We ran GW (G₀W₀@PBE) on CdI2-type SnSe2 (ε = -2.25% along [0001], all other strain components zero) and found that its theoretical band-gap energy is 0.55 eV. In experiments on unstrained SnSe2 (CdI2 type (C6), P-3m1), the band gap is 1.0 eV (indirect).
We ran HSE06@PBE on trigonal Ga2AlBN4 (P3m1) and found that its theoretical band-gap energy is 4.40 eV.
When MgZn2O3 (Cm) (+1.6% biaxial strain in the (001) plane) is calculated with DFT-LDA, the theoretical band-gap energy is 1.48 eV. As measured, MgZn2O3 (alloy, P63mc) has a band gap of 3.99 eV (film, optical transmission).
When cubic PbTiO3 (under an applied pressure of 2.5 GPa) is calculated with rev-vdW-DF2, the theoretical band-gap energy is 1.61 eV.
When trigonal GaInAsBi (P3m1) is calculated with HSEsol, the theoretical band-gap energy is 0.00 eV.
When monoclinic HfSi2GeO8 (Cm) is calculated with AM05, the theoretical band-gap energy is 2.93 eV.
When cubic Zn (I-43d) is calculated with optB88-vdW, the theoretical band-gap energy is 0.00 eV. Experimentally, Zn (phase not stated) has a band gap of 0 eV (a metal, no gap).
When Li3AuO3 (P42/mnm) is calculated with HSE06 hybrid DFT, the theoretical band-gap energy is 3.49 eV.
When tetragonal Ba2HfPbO6 (P4/mmm) is calculated with HSE06@PBE (remark: doubtful: the step to a band edge, which was taken from another method's bands, may not hold here), the theoretical band-gap energy is 1.95 eV.
We ran GGA-PBEsol on orthorhombic Mn2FeNi9 (Cmmm) (+2% biaxial strain in (001), no Poisson relaxation) and found that its theoretical band-gap energy is 0.00 eV.
When Cs2AgBiBr6 (Fm-3m) (-1.6% biaxial strain in the (001) plane) is calculated with HSE06 hybrid DFT, the theoretical band-gap energy is 1.92 eV. Measurements on unstrained Cs2AgBiBr6 (cubic double perovskite, Fm-3m) find a band gap of 2.22 eV (powder, UV-Vis absorption).
When tetragonal MgGaCH (P4/mmm) (constrained to the MgAlCH lattice) is calculated with rSCAN, the theoretical band-gap energy is 0.00 eV.
When tetragonal K2Ca2AsSb (P4mm) is calculated with GW (G₀W₀@PBE), the theoretical band-gap energy is 1.90 eV.
We ran PBE0@PBE on CaMgSi2O6 diopside (uniaxial strain ε = -0.75% along [010]) and found that its theoretical band-gap energy is 7.56 eV.
When tetragonal Ni2Ga2N (P4/mmm) is calculated with GGA-PBEsol, the theoretical band-gap energy is 0.00 eV.
When Ba3ZrTi2O9 (Pmm2) (+2.25% shear strain between [100] and [010]) is calculated with r²SCAN+rVV10 (remark: doubtful: the cell may not be fully relaxed), the theoretical band-gap energy is 2.53 eV.
When trigonal PbSi7C8 (P3m1) is calculated with HSE06@PBE, the theoretical band-gap energy is 0.86 eV.
When orthorhombic W2TiVO8 (Pmmm) ((001) biaxial strain, ε = +1.5%) is calculated with SCAN (remark: doubtful), the theoretical band-gap energy is 0.00 eV.
When triclinic Li4H4SeSO10 (P1) is calculated with GGA-PBEsol, the theoretical band-gap energy is 4.29 eV.
We ran GGA-PBEsol on Sr2Mn2ZnSn3 (I4mm) (on the lattice of Sr2Mn2ZnBi3) and found that its theoretical band-gap energy is 0.00 eV.
We ran r2SCAN meta-GGA on trigonal YAlO3 (P3m1) (constrained to the YScO3 lattice) and found that its theoretical band-gap energy is 3.02 eV.
We ran GGA-PBEsol on tetragonal Sr3TiRuO7 (I4mm) ((110) biaxial strain, ε = -4.5%) and found that its theoretical band-gap energy is 0.00 eV.
We ran HSE06 hybrid DFT on PtGe4Se2Te3 (Cm) and found that its theoretical band-gap energy is 0.00 eV.
We ran HSE06 hybrid DFT on trigonal SiSn (P3m1) and found that its theoretical band-gap energy is 0.80 eV.
When monoclinic CsLuS2O8 (C2/m) ((100) biaxial strain, ε = +0.5%) is calculated with r2SCAN meta-GGA, the theoretical band-gap energy is 6.20 eV.
We ran HSE03 on trigonal GaAlPSb (P3m1) and found that its theoretical band-gap energy is 0.00 eV.
When tetragonal Sn2Al (I4/mmm) is calculated with GGA-PBEsol, the theoretical band-gap energy is 0.00 eV.
When monoclinic SnSi7 (Pm) ((100) biaxial strain, ε = -0.75%) is calculated with HSE03, the theoretical band-gap energy is 0.35 eV.
We ran HSE06@PBE on monoclinic MgZnO2 (Cm) (uniaxial strain ε = +2.4% along [010]) and found that its theoretical band-gap energy is 3.63 eV. In the lab, Mg0.5Zn0.5O (alloy) shows a band gap of 4.5 eV (film).
We ran B3PW91 on cubic AlSb (F-43m) and found that its theoretical band-gap energy is 2.16 eV. Measurements on it find a band gap of 1.6 eV.
We ran HSE06 hybrid DFT on orthorhombic GeSi2O6 (C222) ((001) biaxial strain, ε = -0.75%) and found that its theoretical band-gap energy is 6.56 eV.
When orthorhombic Sr2AuSbS4 (Pmmm) (under an applied pressure of 1.5 GPa) is calculated with GGA-PBE, the theoretical band-gap energy is 0.00 eV.